Simulation summary

crystal	space group	system	theory	remark	result	measured
cubic strontium stannate	-	-	GW (G₀W₀@PBE)	-	computed VBM–CBM gap 2.52 eV	SrSnO3 (Pnma): band gap 4.16 eV
hexagonal BGaSbTi$_{6}$	No. 174	external pressure of 4 GPa	DFT (PBE)	-	a-axis length 6.939 angstrom; unit-cell parameter c 3.373 angstrom; ρ 5.779 g/cm³; average distance from each atom to its closest neighbor 2.526 angstrom; smallest first-neighbour distance of antimony 2.771 angstrom; largest Sb–ligand distance in the first coordination shell 2.780 angstrom	-
trigonal CSi$_{5}$	No. 164	-	GFN1-xTB (tight binding)	-	mean atomic volume 18.3 Å^3/atom	-
trigonal Al$_{2}$NP	No. 156	in the unit cell of Ga$_{2}$NP	PET-MAD-S 1.6 (machine-learned potential)	-	G$_{H}$ 63.63 GPa; Hill Young's modulus E$_{H}$ 156.4 GPa; c$_{11}$ 164.8 GPa; c$_{12}$ 44.45 GPa; c$_{13}$ 55.37 GPa; c$_{33}$ 241.1 GPa	-
hexagonal CdSiZn	No. 187	external pressure of 4 GPa	PBE+D3(BJ)	-	density of electronic states g(E) within roughly 0.2 eV on either side of the Fermi level 0.360 states/eV per atom	-
cubic CeLaMg$_{2}$	No. 225	+0.5% equibiaxial strain in (001)	PET-OMat-S (machine-learned potential)	-	mean atomic volume 29.9 Å^3/atom	-
monoclinic GePd$_{2}$Pt$_{2}$Si	No. 8	+1.2% [010] uniaxial strain	r2SCAN meta-GGA	-	density of electronic states g(E) within roughly 0.4 eV on either side of the Fermi level 0.327 states/eV per atom; energy difference ΔE with respect to the unstrained lattice 0.832 meV atom⁻¹; uniaxial tensile stress (negative in compression) 1.185 GPa	-
rhombohedral GaInS$_{2}$	No. 160	+1% equibiaxial strain in (0001)	PBE+D3(BJ)	without LO-TO splitting	highest-frequency Γ mode without LO–TO splitting 317 cm-1	-
DyFe5GaAl6	Imm2	-	DFT (PBE)	-	heat of formation -0.39 eV atom⁻¹	-
trigonal C$_{5}$Ge	No. 156	+2.4% biaxial strain parallel to (0001), zero out-of-plane strain	GFN1-xTB (tight binding)	-	computed VBM–CBM gap 2.00 eV	-
orthorhombic AlCu$_{9}$IrPt	No. 44	-4.5% equibiaxial strain in (001)	DFT-LDA	-	largest Pt–ligand distance in the first coordination shell 2.619 angstrom; lattice strain perpendicular to the (001) planes 6.596 %	-
orthorhombic lanthanum manganite	-	+0.8% equibiaxial strain in (001)	DFT (PBEsol)	-	mean atomic volume 11.8 Å^3/atom	unstrained LaMnO3 (Pnma): volume 12.24 Å³/atom (298 K, diffraction)
AlVAs2I2	Amm2	+3% uniaxial strain along [100]	PBE+D3(BJ)	-	density of electronic states g(E) within roughly 0.4 eV on either side of the Fermi level 0.506 states/eV per atom; maximum local spin moment 2.342 μ_B; energy difference ΔE with respect to the unstrained lattice 2.793 meV atom⁻¹; uniaxial tensile stress (negative in compression) 1.138 GPa	-
trigonal La$_{2}$O$_{2}$Se (lanthanum oxyselenide)	No. 164	+1% [0001] uniaxial strain	PET-OMat-S (machine-learned potential)	-	energy difference ΔE with respect to the unstrained lattice 0.825 meV atom⁻¹; uniaxial tensile stress (negative in compression) 1.212 GPa	-
cubic Ag$_{3}$Li$_{4}$NaS$_{4}$	No. 215	+1% equibiaxial strain in (001)	CHGNet 0.3.0 (machine-learned potential)	-	mean atomic volume 18.7 Å^3/atom	-
orthorhombic MoW$_{5}$	No. 65	-2% [100] uniaxial strain	DFT (PBEsol)	doubtful: the k-mesh, or the interpolation on it, may be too coarse	density of electronic states g(E) within roughly 0.2 eV on either side of the Fermi level 0.508 states/eV per atom	-
CrVO4-type ferric phosphate	-	-1% equibiaxial strain in (001)	DFT (PBE)	doubtful: the average over energy may be far from the value at the Fermi level itself, and can even change the other way	density of electronic states g(E) within roughly 0.4 eV on either side of the Fermi level 0.232 states/eV per atom; electron spin polarization in an energy window around E$_{F}$ -18.04 %	-
Pt2NCl	P42	+1.5% biaxial strain in the (001) plane	PET-OMat-S (machine-learned potential)	-	mean atomic volume 21.7 Å^3/atom	-
Si5C3	P-43m	-3% biaxial strain in the (001) plane	PET-OMat-S (machine-learned potential)	-	mean atomic volume 12.2 Å^3/atom	-
Ga8Se7S	P3m1	-1.2% biaxial strain in the (0001) plane	PBE+D3	-	m$_{e}$* 0.15 m0	-
orthorhombic Ba$_{2}$GeO$_{4}$ (barium orthogermanate)	No. 62	-	DFT (PBEsol)	-	computed minimum vertical band gap 4.260 eV	-
tetragonal O$_{4}$SiSn	No. 119	-	DFT-LDA	-	computed VBM–CBM gap 1.95 eV	-
orthorhombic CN$_{2}$Ta$_{3}$	No. 44	Imm2-ordered, unlike-pair fraction 33%	SevenNet-l3i5 (machine-learned potential)	-	energy relative to the Imm2 ordering with 50% unlike pairs 22.13 meV atom⁻¹	-
monoclinic AlAs$_{3}$Ga$_{2}$	No. 8	Cm-ordered, unlike-pair fraction 50%	PBE+D3(BJ)	-	computed VBM–CBM gap 0.79 eV	-
monoclinic Al$_{3}$As$_{2}$Sb	No. 10	-	r2SCAN meta-GGA	-	mean atomic volume 20.0 Å^3/atom	-
orthorhombic MoNbS$_{8}$Sn$_{2}$	No. 25	-	PBE+D3(BJ)	-	heat of formation -0.52 eV atom⁻¹	-
D019 YAl3	P63/mmc	-	DFT (PBEsol)	-	frequency of the lowest Γ-point optical mode (negative values denote imaginary frequencies) 127.5 cm-1	-
monoclinic GeSi	No. 8	-3% equibiaxial strain in (010)	DFT (PBEsol)	doubtful	energy difference ΔE with respect to the unstrained lattice 22.68 meV atom⁻¹	-
Cs2PbO3	Cmc21	at 4 GPa	PBEsol+D3	-	m$_{e}$* 0.45 m0	-
zincblende aluminum phosphide	-	-	GFN1-xTB (tight binding)	-	mean atomic volume 21.5 Å^3/atom	-
CsK2MnF7	P4/mbm	-	PBE+U	-	heat of formation -2.91 eV atom⁻¹	-
tetragonal NbO$_{6}$Pb$_{2}$Zr	No. 123	-	MACE-MPA-0 (machine-learned potential)	-	frequency of the lowest Γ-point optical mode (negative values denote imaginary frequencies) -123.3 cm-1	-